DFT results

Na2Li2BaTe3 (space group P4mm) by DFT-r2SCAN => magnetic moment per atom 0.00 Bohr magnetons per atom
ordered Ba0.5Sr0.5F2 (space group P21/c, monoclinic) by DFT-r2SCAN => magnetic moment per atom 0.00 Bohr magnetons per atom
Al1 Nb1 Ni2 (space group Fm-3m, cubic) by DFT-r2SCAN => magnetic moment per atom 0.00 Bohr magnetons per atom
LiAgO (space group I4/mmm) by DFT-HSE06 => calculated direct band gap 3.07 eV
F6 Mn1 Pt1 Rb2 (space group I4/mmm, tetragonal) by r²SCAN+U => density 5.16 g/cm^3, signed distance to the hull of all other phases (positive above) 176 meV atom⁻¹
MgMn6Ga4Sn2 (space group P6/mmm) by DFT-r2SCAN => largest local moment 3.47 Bohr magnetons, magnetization 0.00 T, magnitude of the spin polarisation P at the Fermi energy 0.0 %, FM stabilisation energy against the most favourable competing order -83 meV per magnetic atom
NiFeSiO4 (space group Imma) by DFT-r2SCAN => mean atomic volume 9.6 A^3/atom
Fe1 O4 Sb1 (space group P-421m, tetragonal) by r²SCAN+U => density 6.03 g/cm^3 [expt.: Fe1 O4 Sb1 (rutile, P42/mnm): density 6 g/cm³ (powder)]
Ba1 F6 Ni2 (space group Pnma, orthorhombic) by r²SCAN+U => magnetic moment per atom 0.00 Bohr magnetons per atom
Lu1 Na1 Se2 (space group R-3m, rhombohedral) by DFT-HSE06 => E_form -1.86 eV atom⁻¹
La1 Mo1 O6 Sb1 (space group P-421m, tetragonal) by DFT-HSE06 => calculated bandgap energy 4.06 eV
Cs1 Cu4 Sb2 (space group R-3m, rhombohedral) by r²SCAN+rVV10 => density 6.81 g/cm^3, signed distance to the hull of all other phases (positive above) 34 meV atom⁻¹, cohesive energy 3.43 eV atom⁻¹, density of states at the Fermi level 0.24 per eV per atom
MgRuSn4 (space group I4/mcm) by DFT-PBE => mean atomic volume 22.2 A^3/atom [expt.: volume 21.21 Å³/atom (diffraction)]
Li3Ca3SbAs2 (space group P-62m) by DFT-r2SCAN => E_form -1.19 eV atom⁻¹
Cr1 Fe2 O4 (space group P-4m2, tetragonal) by r²SCAN+U => bipolar energy splitting 0.82 eV
Ge1 P4 Sr2 (space group I-42d, tetragonal) by DFT-r2SCAN => mean atomic volume 24.8 A^3/atom